DFT results

Task: estimate the r²SCAN+D3(BJ) result for Te2Se (space group #160) (ε_biax = -1% in the (0001) plane).
Answer: a-axis lattice constant 4.023 Å, length of lattice vector c 19.55 Å, density 6.075 g/cm3, mean nearest-neighbor separation 2.887 Å, minimum distance from Te to its nearest neighbors 2.834 Å and longest Te bond length in the first coordination shell 2.995 Å

Q: What does r²SCAN+SOC give for CuGaI4 (space group I-4) (at 1.5 GPa)?
A: The cell volume per atom is 33.9 Å^3/atom.
Experimentally, CuGaI4 (I-4) at ambient pressure has a volume of 35.91 Å³/atom (diffraction).

Task: estimate the GGA-PBEsol result for Zr3As4 (space group #220).
Answer: D(E) averaged from about 0.4 eV below to about 0.4 eV above E_F 0.263 states/eV per atom, arithmetic mean of the Voigt and Reuss shear moduli 69.91 GPa, Young's modulus E in the Hill approximation 177.1 GPa, C11 228.3 GPa, C12 75.85 GPa and C44 65.98 GPa

Task: estimate the MACE-MPA-0 (machine-learned potential) result for La2Co3Ni (space group #166).
Answer: formation energy -0.12 eV atom⁻¹

Q: What does MACE-MPA-0 (machine-learned potential) give for LiNbO3-type magnesium titanate (space group #161)?
A: The arithmetic mean of the Voigt and Reuss shear moduli is 75.84 GPa, the Young's modulus E in the Hill approximation is 195.6 GPa, the C11 is 296.8 GPa, the C12 is 116.6 GPa, the C13 is 83.92 GPa and the C33 is 245.8 GPa.

Q: What does r²SCAN give for Cd2SnS4 (space group #121)?
A: The mean clamped-ion dielectric constant is 5.187, the long-wavelength index of refraction (isotropic average) is 2.278 and the double refraction (n_e − n_o) is 0.030.

Q: What does MACE-MPA-0 (machine-learned potential) give for LuZrTi2P2 (space group #107)?
A: The cell volume per atom is 17.2 Å^3/atom.

Task: estimate the PET-OMat-S (machine-learned potential) result for LaCuNiGe2 (space group I-4m2).
Answer: cell volume per atom 17.9 Å^3/atom

Task: estimate the GGA-PBEsol result for IrAg2CuAl4 (space group P3m1).
Answer: bulk modulus B 132 GPa

Q: What does GGA-PBEsol give for AgIn2 (space group #123)?
A: The electron-phonon resistivity at 300 K is 10.0 μΩ cm.

Q: What does PET-OMat-S (machine-learned potential) give for MgSn4Se5 (space group R-3m) (-1% biaxial strain in the (0001) plane) (remark: without LO-TO splitting)?
A: The top zone-centre optical mode is 232 cm⁻¹.

Q: What does PET-OMat-S+D3(BJ) (machine-learned potential) give for RbCdSbBr6 (space group P312)?
A: The formation energy is -1.21 eV atom⁻¹.

Q: What does GGA-PBEsol give for WZ aluminum arsenide?
A: The bulk modulus B is 72 GPa.
In the lab, AlAs (zincblende, F-43m) shows a bulk modulus of 77 GPa.

Q: What does r²SCAN give for TiWCoCu (space group #47)?
A: The cell volume per atom is 13.2 Å^3/atom.

Task: estimate the DFT-LDA result for TiV2Si6 (space group #21) (with the lattice vectors of TiNb2Si6).
Answer: D(E) averaged from about 0.2 eV below to about 0.2 eV above E_F 0.378 states/eV per atom

Q: What does RPA@r²SCAN give for CsIrTe2 (space group #194)?
A: The formation energy is -0.62 eV atom⁻¹.